First-principles data

NiTcO3 [R-3, #148] by r2SCAN+U => calculated minimum direct band gap 1.88 eV
Mg3Fe5Mo4O16 [P-1, #2] by r2SCAN+U => crystal density 5.21 g/cm³, E_hull (compound itself excluded from the hull) 1 meV/atom
CdIn2PbAs4 [I-42m, #121] by r2SCAN+rVV10 => net magnetic moment μ 0.0 Bohr magnetons per atom
Au2InSn2Si3 [R-3m, #166] by DFT-r2SCAN => crystal density 7.45 g/cm³, E_hull (compound itself excluded from the hull) 84 meV/atom, cohesion energy 3.75 eV/atom, total density of states (TDOS) at EF 0.24 per eV per atom
Rb3Li3CdCoMnSe6 [C2/m] by r2SCAN+rVV10 => maximum local magnetic moment 4.17 μB, Js 0.00 T, lowest energy among non-FM spin configurations, referenced to FM -116 meV per magnetic atom
Sc2ZrS4 [Cmmm, #65] by r2SCAN+rVV10 => heat of formation -2.1 eV/atom
V14Mn11C10 [I4/m], double counting: fixed, bands: pbesol, kelvin: 600 by PBEsol+DMFT at 600 K with a fixed double counting => share of the density of states projected onto magnetic ions at the poorer gap edge in dynamical mean-field theory (0 if there is no gap or a wide band sets it) 0.00 %
MnRu2O6 [P-31m, #162] by DFT-HSE06 => calculated minimum direct band gap 0.51 eV, crystal density 5.98 g/cm³, E_hull (compound itself excluded from the hull) 90 meV/atom
CoO [P42/mmc, #131] by r2SCAN+U => heat of formation -1.1 eV/atom [experiment: CoO (Fm-3m): formation enthalpy = -237.9 kJ/mol]
Ni3Pd4Cu [P4mm, #99] by DFT-r2SCAN => crystal density 10.66 g/cm³, E_hull (compound itself excluded from the hull) 25 meV/atom, cohesion energy 4.30 eV/atom, total density of states (TDOS) at EF 0.67 per eV per atom
CoPd5Ge3(122) [Amm2, #38] by DFT-r2SCAN => surface energy per unit area 1.3 J m⁻²
KGdYCl4 [P1, #1] by DFT-HSE06 => calculated bandgap 1.1 eV
Gd2Ni2O5 [Pnma] by r2SCAN+U => Js 0.00 T, lowest energy among non-FM spin configurations, referenced to FM -21 meV per magnetic atom
SrBi2NiSe5 [P21/c] by DFT-r2SCAN => calculated bandgap 0.9 eV
Y2Fe3RhGe4 [P-4m2, #115] by DFT-PBEsol => heat of formation -0.6 eV/atom
La2FeRhTe6 [P2/c, #13] by r2SCAN+rVV10 => volume per atom 28 Å^3/atom
HfSnF8 [Cmmm] by DFT-r2SCAN => net magnetic moment μ 0.0 Bohr magnetons per atom
RaRhCuH6 [P212121, #19] by DFT-r2SCAN => calculated bandgap 0.8 eV
Cd2AuGaS4 [I-42m, #121] by AFQMC on cohesion (with the RPA's size correction) => cohesive energy from auxiliary-field quantum Monte Carlo 3.23 eV/atom, ratio of the correlation contribution to the total cohesive energy 43 %
Ta2Mn3Fe [Amm2, #38] by DFT-r2SCAN => volume per atom 14 Å^3/atom
SrScCoRuAg [P21/m] by DFT-r2SCAN => heat of formation -0.2 eV/atom
TiNbAsSe [Pmc21, #26] by DFT-PBEsol => bulk modulus 138 GPa
RbTlGe2Te3 [P213, #198] by r2SCAN+rVV10 => volume per atom 34 Å^3/atom
La2O3 [Pnma, #62] by DFT-r2SCAN => heat of formation -3.6 eV/atom [experiment: La2O3 (P-3m1): formation enthalpy = -430.5 kcal/mol (298 K)]
ZnGeN2 [Pmc21, #26] by DFT-r2SCAN => calculated minimum direct band gap 1.76 eV [experiment: ZnGeN2 (Pna21): band gap = 3.2 eV (powder, diffuse reflectance at room temperature)]
Cs2TlFeF6 [Fm-3m, #225] by r2SCAN+U => shear modulus 16 GPa, E 41 GPa
WRh3As5 [P-4c2, #116] by r2SCAN+rVV10 => crystal density 9.57 g/cm³, E_hull (compound itself excluded from the hull) 263 meV/atom, cohesion energy 4.82 eV/atom, total density of states (TDOS) at EF 0.66 per eV per atom
Sr2CoPd6(331) [Fm-3m, #225] by DFT-r2SCAN => surface energy per unit area 1.2 J m⁻²
CuAl3Te5(010) [P1, #1] by r2SCAN+rVV10 (remark: may be polar) => surface energy per unit area 0.6 J m⁻²
AuF [C2/m, #12] by DFT-r2SCAN => crystal density 10.04 g/cm³, cohesion energy 2.82 eV/atom
Mn2CoIr [P4/mmm] by DFT-r2SCAN => heat of formation -0.3 eV/atom
calcite-type ScBO3(10-14) [R-3c, #167] by DFT-r2SCAN => surface energy per unit area 1.0 J m⁻²